Within SevenNet-0 (machine-learned potential), tetragonal Ge$_{3}$O$_{8}$Zr [P$\bar{4}$2m, #111] is found to have a mean atomic volume of 10.6 Å³ per atom.

Within GGA-PBEsol, monoclinic O$_{9}$Si$_{4}$Sn [C2, #5] (at 1.5 GPa) is found to have a mean atomic volume of 11.0 Å³ per atom.

Within PBEsol+DMFT, tetragonal Co$_{4}$MoSc$_{3}$ [P4/mmm, #123] is found to have a largest instantaneous d-shell moment m$_{inst}$ of 1.836 Bohr magnetons.

Within r²SCAN, D022 Al$_{3}$V is found to have a unit-cell edge length a of 3.742 angstrom, a unit-cell edge length c of 8.236 angstrom, a density ρ of 3.798 g/cc, an average distance from each atom to its closest neighbor of 2.646 angstrom, a shortest bond length from V to its first coordination sphere of 2.646 angstrom and a longest center-to-vertex distance in the V coordination polyhedron of 2.782 angstrom. As measured, Al3V (I4/mmm) has a = 3.78, c = 8.321 Å (diffraction).

Within BEEF-vdW, orthorhombic BiIn$_{2}$IrO$_{8}$ [Cmmm, #65] (+1.6% equibiaxial strain in (001), other strain components zero) is found to have a total magnetic moment per atom of 0.15 μB per atom.

Within PET-OMat-S (machine-learned potential), rhombohedral Na$_{3}$SeTaTe$_{3}$ [R3m, #160] is found to have an elastic tensor component C$_{44}$ of 4.35 GPa, a Poisson's ratio ν$_{H}$ in the Hill approximation of 0.376, a longitudinal sound speed in the polycrystalline material of 2.180 km s⁻¹, a transverse wave speed c$_{T}$ in a polycrystalline solid of 0.972 km s⁻¹ and a θ$_{D}$ from the mean sound velocity of 103.2 K.

ZrCu4Zn [F-43m] was studied in PET-OMat-S (machine-learned potential), where its formation energy equals -0.15 eV/atom.

trigonal H$_{6}$LiNa$_{2}$Rh [P$\bar{3}$m1, #164] was studied in r²SCAN, where its mean atomic volume equals 11.6 Å³ per atom.